In2GaAl3N6 [Cm], +1.5% shear strain between [100] and [010]; DFT (PBEsol); mean distance to the nearest neighbour 1.939 Å; shortest distance from Ga to its first shell of neighbours 1.937 Å; longest distance from Ga to its first shell of neighbours 2.019 Å
ordered GaP0.6As0.4 [R3m, rhombohedral], -0.75% (0001) biaxial strain; PET-MAD-S 1.6 (machine-learned potential); energy relative to the unstrained cell 1.310 meV/atom; mean in-plane stress, positive in tension -1.315 GPa
manganese copper arsenide (Mn3CuAs2) [P4mm, tetragonal], under uniaxial strain of +1.2% in the [110] direction; DFT (PBEsol); mean transverse strain -0.310 %
BaCaSn2O6 [P4/mmm]; rigid-ion Morse (force field); bulk modulus 156 GPa
Cu3Au-type PdCu3; DFT-LDA; formation energy -0.10 eV per atom
ordered Zr0.2Ti0.8N [Immm, orthorhombic]; DFT (PBEsol); longest distance from Ti to its first shell of neighbours 2.182 Å
B1 PbSe; DFT (r2SCAN); Poisson's ratio (Hill average) 0.261; longitudinal speed of sound in a polycrystal 3.407 km/s; transverse speed of sound in a polycrystal 1.937 km/s; elastic Debye temperature 208.1 K [experiment: Poisson's ratio 0.291 (isotropic average of measured elastic constants), longitudinal speed of sound 3220 m/s (NaCl type), transverse speed of sound 1750 m/s (300 K, ultrasonic pulse-echo), Debye temperature 144 K]
trigonal Te [P3121], at 8 GPa; r²SCAN+rVV10+SOC (remark: without LO-TO splitting); highest zone-center phonon frequency 138 cm⁻¹ [experiment: Te (crystalline tellurium (helical chains), P3121) at ambient pressure: highest zone-centre phonon 144 cm⁻¹ (Raman spectroscopy)]
ordered Hf0.5Zr0.5O2 [Pc, monoclinic], -1.5% (001) biaxial strain; DFT (PBEsol); hole mass (harmonic mean over directions) 2.117 m_e; energy relative to the unstrained cell 7.878 meV/atom; mean in-plane stress, positive in tension -7.411 GPa
AlB2-type HfB2 [P6/mmm, hexagonal], external pressure of 16 GPa; MS2; theoretical band gap 0.00 eV [experiment: HfB2 (P6/mmm) at ambient pressure: band gap 0 eV (a metal, no gap)]
InTe3 [R3m]; AM05; density of states within about 0.2 eV of the Fermi level 0.659 states/eV per atom; mean Fermi velocity 5.399 10⁵ m/s
titanium vanadium aluminum carbide (Ti3VAl2C2) [P3m1, trigonal], -1% (0001) biaxial strain; MACE-MPA-0 (machine-learned potential); energy relative to the unstrained cell 2.886 meV/atom; mean in-plane stress, positive in tension -3.529 GPa
intermetallic KInSn [F-43m, cubic]; DFT-LDA; theoretical band gap 0.00 eV
C3Si [P-4m2, tetragonal], +2% biaxial (001) strain at constant perpendicular cell length; DFT (PBEsol); static dielectric constant 8.8
Cd3VRhO6 [P-1]; PBE+U; formation energy -1.53 eV per atom
W2MoGeSi5 [Cm, monoclinic], +3% strain along the [001] axis, no transverse cell relaxation; DFT (PBE); mean distance to the nearest neighbour 2.620 Å; shortest distance from Ge to its first shell of neighbours 2.615 Å; longest distance from Ge to its first shell of neighbours 2.728 Å